* cubic K2Sn2O3: DFT-r2SCAN cell volume per atom 20.9 Å^3/atom [measured: K2Sn2O3 (R-3m): volume 21.28 Å³/atom (diffraction)]
* Ca3YTe4 in Cmmm: r2SCAN+rVV10 cell volume per atom 30.9 Å^3/atom
* YWB4 in Pbam: DFT-r2SCAN cell volume per atom 10.6 Å^3/atom
* dilead silicate (Pb2SiO4) in P2_1/c: B3LYP cell volume per atom 16.6 Å^3/atom [measured: Pb2SiO4 (C2): volume 16.01 Å³/atom (diffraction)]
* ScNbN2 in C2/m, no spin: DFT-r2SCAN cell volume per atom 10.9 Å^3/atom
* CsSr2LaNi8P8 in P4mm: DFT-r2SCAN cell volume per atom 17.7 Å^3/atom
* TlBiHfTiO6 in R3m: DFT-r2SCAN cell volume per atom 13.9 Å^3/atom
* TmBi2O4I in P4/mmm: r2SCAN+rVV10 cell volume per atom 17.8 Å^3/atom [measured: volume 18.01 Å³/atom (diffraction)]
* RbInP in C2/m: r2SCAN+rVV10 cell volume per atom 28.4 Å^3/atom
* AlHfMo3O8 in P6_3mc: r2SCAN+U cell volume per atom 12.0 Å^3/atom
* Zr3N2 in Pnma: DFT-r2SCAN cell volume per atom 14.6 Å^3/atom
* Sc2N4Te in Fd-3m: DFT-r2SCAN cell volume per atom 12.6 Å^3/atom
* gamma2-Mn5Al8: DFT-r2SCAN cell volume per atom 14.3 Å^3/atom
* MgAl3SiP5 in C222: r2SCAN+rVV10 cell volume per atom 20.5 Å^3/atom
* Se6O11F2 in C2: r2SCAN+D4 cell volume per atom 14.5 Å^3/atom
* Ba2C3 in I-43d: DFT-r2SCAN cell volume per atom 21.8 Å^3/atom